Calculated properties

- defect chalcopyrite ZnGa2Te4 [I-4], temperature: 300, bands: hse06, carriers: electrons, doping: 19: derived from HSE06 and from r2SCAN's bands fitted to HSE06's (with spin-orbit coupling) computed band-gap energy (incl. SOC) 1.52 eV [measured: band gap 1.35 eV (defect chalcopyrite, 298 K)]
- BaPtPH [P213], temperature: 300, carriers: holes, doping: 19: r2SCAN's bands with HSE06's correction to the gap (with spin-orbit coupling) computed band-gap energy (incl. SOC) 1.15 eV
- CsICl$_2$ [R$\bar{3}$m], temperature: 300, bands: hse06, carriers: holes, doping: 19: derived from HSE06 and from r2SCAN's bands fitted to HSE06's (with spin-orbit coupling) computed band-gap energy (incl. SOC) 3.17 eV
- CaSnN2 [R-3m], temperature: 300, carriers: holes, doping: 19: r2SCAN's bands with HSE06's correction to the gap (with spin-orbit coupling) computed band-gap energy (incl. SOC) 2.85 eV [measured: band gap 2.3 eV (UV-vis diffuse reflectance)]